## In5AlP4Sb2 in Cm, +1% uniaxial strain along [010]
PET-OMAD-S (machine-learned potential) results
cell volume per atom: 27.4 Å^3/atom

## orthorhombic WSi2 in Cmcm, orthorhombic
WC results
remark: doubtful: it includes the strain energy of another functional's geometry
formation energy per atom: -0.13 eV atom⁻¹
experiment: WSi2 (I4/mmm): formation enthalpy = -22.4 kcal/mol, or -0.324 eV/atom (298 K)

## rhombohedral NaScAg2Cl6 in R3, rhombohedral, at 1.5 GPa
HSE06+BSE results
ground-state direct-exciton binding energy: 1.192 eV
spectral position of the lowest-energy bright exciton: 3.395 eV
refractive index at λ = 589 nm from the Bethe–Salpeter equation: 1.984

## tetragonal LaSb2O4Cl in P4/mmm, tetragonal
DFT-r2SCAN results
crystallographic density D_x: 6.009 g/cm^3
mean NN distance: 2.356 Å
lattice parameter a: 3.850 Å
c lattice constant: 8.985 Å
avg. NN distance at the La site (8 neighbors): 2.474 Å

## tetragonal NbRh2Fe in P4/mmm, tetragonal
WC results
electronic density of states near the Fermi level (within about 0.2 eV): 0.957 states/eV per atom
mean magnitude of the group velocity on the Fermi surface: 2.878 10⁵ m/s
DOS spin polarization near E_F: -60.53 %
largest on-site spin moment: 2.786 μB

## orthorhombic WMo2Pt in Amm2, orthorhombic
HSE03 results
electronic density of states near the Fermi level (within about 0.2 eV): 0.667 states/eV per atom

## monoclinic SnZnSeTe in Cc, monoclinic
DFT-PBEsol results
crystallographic density D_x: 5.969 g/cm^3
mean NN distance: 2.579 Å
lattice parameter a: 8.434 Å
b-axis length: 10.83 Å
c lattice constant: 6.354 Å
conventional unit-cell parameter β: 131.5 degrees

## orthorhombic VMnIrRh in Pmmm, orthorhombic, +4.5% (001) biaxial strain
DFT-PBEsol results
remark: doubtful
d_max from Mn to its first coordination shell: 2.731 Å
lattice strain Δd/d_0 of the (001) planes: -4.517 %

## rhombohedral LaCsSeTe in R3m, rhombohedral
AM05 results
bulk modulus B: 30 GPa

## tetragonal USn3 in P4/mmm, tetragonal, +1.5% (110) biaxial strain
DFT-PBEsol results
lattice strain Δd/d_0 of the (110) planes: -0.884 %

## rhombohedral Cs5AuAsP in R-3m, rhombohedral, ordering with R-3m symmetry, 100% of pairs unlike
SevenNet-0 (machine-learned potential) results
formation energy per atom: -0.36 eV atom⁻¹

## orthorhombic NbV2Ge in Ama2, orthorhombic, with the lattice vectors of NbV2Si
HISS+SOC results
computed band gap: 0.00 eV

## monoclinic CBr4 in C2/c, monoclinic
rVV10 results
cell volume per atom: 28.5 Å^3/atom

## tetragonal KCo2S2 in I4/mmm, tetragonal
DFT (LDA) results
remark: doubtful: it includes the strain energy of another functional's geometry
formation energy per atom: -0.67 eV atom⁻¹

## A15 Mo3Si, -1.5% axial strain in the [001] direction
rSCAN results
remark: doubtful
electronic density of states near the Fermi level (within about 0.2 eV): 0.472 states/eV per atom

## MgAg2SnSe4 in I-42m, -0.75% biaxial strain in the (110) plane
DFT-r2SCAN results
computed minimum vertical band gap: 0.431 eV

## monoclinic ordered BaGeAs0.5P1.5 in C2, monoclinic, -0.8% axial strain in the [001] direction
DFT-PBEsol results
computed minimum vertical band gap: 0.540 eV

## 1T-TiSe2 in P-3m1, +1.5% uniaxial strain along [11-20]
r2SCAN+D3(BJ) results
cell volume per atom: 21.9 Å^3/atom
experiment: unstrained TiSe2 (P-3m1): volume = 21.60 Å³/atom (diffraction)

## tetragonal UAgSb2 in P4/nmm, tetragonal
BEEF-vdW results
formation energy per atom: -0.29 eV atom⁻¹

## Cs2O in R-3m
vdW-DF-cx results
remark: doubtful: it includes the strain energy of another functional's geometry
formation energy per atom: -1.39 eV atom⁻¹
experiment: Cs2O (anti-CdCl2 type, R-3m): formation enthalpy = -346 kJ/mol

## orthorhombic Mg2CuGaSe4 in Fmm2, orthorhombic
DFT-PBEsol results
computed band gap: 0.94 eV

## tetragonal MnFe5Ni2 in P42/mmc, tetragonal
DFT-PBEsol results
formation energy per atom: 0.10 eV atom⁻¹

## monoclinic Cu2ZnSiTe3S in Pc, monoclinic
DFT-PBEsol results
electron band mass: 0.11 m₀

## tetragonal Mo2RhCo in P4/mmm, tetragonal
MACE-MPA-0 (machine-learned potential) results
single-crystal elastic constant C44: 160.5 GPa
Hill-averaged Poisson ratio: 0.298
polycrystalline longitudinal elastic wave velocity v_l: 6.484 km s⁻¹
v_t (polycrystal): 3.479 km s⁻¹
Debye temperature (elastic): 479.9 K

## trigonal ordered MoS0.5Se1.25Te0.25 in P3m1, trigonal
GFN1-xTB (tight binding) results
remark: doubtful: it relaxed to a cell whose proportions differ from the given one's by over 8%
lowest ω_opt(Γ) (< 0 if imaginary): 12.07 cm⁻¹

## monoclinic Ca5Au2 in C2/c, monoclinic, -3.6% axial strain in the [010] direction
DFT-r2SCAN results
lattice parameter a: 16.97 Å
b-axis length: 6.665 Å
c lattice constant: 7.854 Å
crystallographic density D_x: 4.485 g/cm^3
mean NN distance: 3.019 Å
minimum first-shell distance around Au: 2.994 Å
experiment: Ca5Au2 (C2/c): a = 16.857, b = 6.809, c = 7.746 Å (diffraction, on the paper's own axes)

## cubic YVNi4 in F-43m, cubic
r2SCAN+SOC results
remark: not the ground state
electronic density of states near the Fermi level (within about 0.2 eV): 0.966 states/eV per atom
largest on-site spin moment: 2.369 μB
largest single-atom μ_orb (magnitude): 0.017 μB

## trigonal W2CoPd2Si4 in P3m1, trigonal
DFT-HSE06 results
electronic density of states near the Fermi level (within about 0.2 eV): 0.394 states/eV per atom

## trigonal LaAlGeN2O2 in P3m1, trigonal
DFT-PBEsol results
crystallographic density D_x: 4.913 g/cm^3
mean NN distance: 1.893 Å
lattice parameter a: 3.629 Å
c lattice constant: 8.844 Å
avg. NN distance at the Al site (7 neighbors): 2.204 Å

## orthorhombic Ti2MoAl3 in Cmmm, orthorhombic
EAM (force field) results
remark: without LO-TO splitting
highest Γ-point phonon frequency: 279 cm⁻¹

## rhombohedral Bi4Te2S in R-3m, rhombohedral
HSE06+D3(BJ) results
cell volume per atom: 30.4 Å^3/atom

## monoclinic AuAg in P21/m, monoclinic
DFT-r2SCAN results
bulk modulus B: 126 GPa